- HgCuAgI4 [P222], (100) biaxial strain, ε = +0.8%: SevenNet-l3i5 (machine-learned potential) lowest optical phonon at the zone centre (negative if imaginary) 27.26 cm⁻¹
- Sr2LiGe3 [Pnnm], -3% axial strain in the [010] direction: DFT (PBEsol) volume 24.1 Å³ per atom
- SrAl2ZrO6 [R32]: MACE-MPA-0 (machine-learned potential) volume 10.5 Å³ per atom
- BaTiO2S [P4/mmm]: DFT-LDA theoretical smallest direct gap 0.732 eV
- AlB3P4 [Imm2]: HSE06+D3(BJ)-ATM theoretical band gap 1.06 eV
- perovskite MgGeO3, (001) biaxial strain, ε = +0.5%: DFT (PBEsol) volume 9.3 Å³ per atom; vs observed: unstrained MgGeO3 (C2/c): volume 10.88 Å³/atom (293 K, diffraction)
- VTe2, 2D form: DFT (PBE) spin polarisation near the Fermi level -20.70 %
- GaGe2SbS5, 2D form, in the unit cell of ScGe2SbS5: DFT (PBE) electron effective mass 0.18 electron masses
- Al4NbTi [P2]: PET-MAD-S 1.6 (machine-learned potential) volume 16.5 Å³ per atom
- Cs2Mn2O3 [P21/c]: DFT (r2SCAN) magnetic moment 0.00 μB per atom
- Hg3S2Se [Imm2]: DFT (PBEsol) (remark: doubtful) shear modulus (Hill average) 14.96 GPa, Young's modulus (Hill average) 41.29 GPa, Poisson's ratio (Hill average) 0.380, longitudinal speed of sound in a polycrystal 3.146 km/s, transverse speed of sound in a polycrystal 1.386 km/s, elastic Debye temperature 156.3 K
- PbZnO2 [P4mm]: PBE0@PBE theoretical smallest direct gap 3.736 eV
- Ti3ZrHf2N6 [Cm], (001) biaxial strain, ε = -1%: DFT (PBEsol) longest distance from Ti to its first shell of neighbours 2.262 Å, strain normal to the (001) plane 0.704 %
- TaLaO4 [P-4m2]: PET-OMat-S (machine-learned potential) volume 12.7 Å³ per atom; vs observed: TaLaO4 (Cmc21): volume 13.72 Å³/atom (diffraction)
- AlAs, sheet: HSE06@PBE electron affinity 3.58 eV
- FeB2 [P6/mmm]: DFT (PBEsol) lattice constant a 3.033 Å, lattice constant c 2.656 Å, density 6.077 g/cm³, mean distance to the nearest neighbour 1.900 Å, shortest distance from B to its first shell of neighbours 1.751 Å, longest distance from B to its first shell of neighbours 1.751 Å; vs observed: a = 3.045, c = 3.035 Å (diffraction)
- WMoS4 [P-6m2], (0001) biaxial strain, ε = +0.5%: PBE+D3(BJ) strain normal to the (0001) plane -0.163 %
- AlNiMn [P6_3/mmc], uniaxially strained by +2% along [1-100], zero transverse strain: DFT-LDA magnetic moment 1.06 μB per atom
- Al8Ni2PtRu [C2]: DFT (PBE) shortest distance from Ru to its first shell of neighbours 2.523 Å, longest distance from Ru to its first shell of neighbours 2.610 Å
- TaNbCN [P-6m2], -2% biaxial strain in the (0001) plane: DFT (PBEsol) lattice constant a 2.918 Å, lattice constant c 11.49 Å, density 11.76 g/cm³, mean distance to the nearest neighbour 2.195 Å, shortest distance from Nb to its first shell of neighbours 2.195 Å, longest distance from Nb to its first shell of neighbours 2.237 Å
- InCr2 [I4/mmm]: SevenNet-l3i5 (machine-learned potential) volume 14.5 Å³ per atom
- InGaSe2, sheet, on the lattice of InGaS2: HSE03 (remark: doubtful) ionization energy 5.70 eV
- GaAlMn6C2 [P4/mmm], in the unit cell of Mn6InGaC2: WC theoretical band gap 0.00 eV
- As2S3, 2D form: PBE+D3(BJ) ionization energy 5.58 eV
- ZrSiO4 [Cmmm]: DFT (PBE) density 4.810 g/cm³, mean distance to the nearest neighbour 1.867 Å, lattice constant a 6.414 Å, lattice constant b 6.613 Å, lattice constant c 2.984 Å, mean distance from the Si site to its 6 nearest neighbours 1.859 Å; vs observed: ZrSiO4 (α, I41/amd): density 4.7 g/cm³
- GaPN2 [P-62m]: rev-vdW-DF2 density of states within about 0.4 eV of the Fermi level 0.275 states/eV per atom
- Hf3Nb5N8 [Fmm2], +3% biaxial strain in the (001) plane: DFT (PBEsol) energy relative to the unstrained cell 36.30 meV/atom, mean in-plane stress, positive in tension 17.44 GPa
- InTe [P6_3/mmc], -0.75% axial strain in the [11-20] direction: DFT-LDA (remark: doubtful: the gap is so narrow that the bands may be crossed or inverted) theoretical band gap 0.11 eV; vs observed: InTe (P63/mmc): band gap 1.8 eV (film, 2 layers, scanning tunnelling spectroscopy)
- Ni2SeTe [P-3m1]: SCAN (remark: doubtful) density of states within about 0.2 eV of the Fermi level 0.552 states/eV per atom
- corundum V2O3 [R-3c], (0001) biaxial strain, ε = +1.5%: DFT (r2SCAN) magnetic moment 0.80 μB per atom
- SiC [P3m1]: rVV10 volume 11.5 Å³ per atom; vs observed: SiC (24-layer polytype, R3m): volume 10.37 Å³/atom (diffraction)
- anatase-type ZrO2, -1% axial strain in the [001] direction: DFT (PBEsol) static dielectric constant 15.7; vs observed: unstrained ZrO2 (phase not stated): static permittivity 25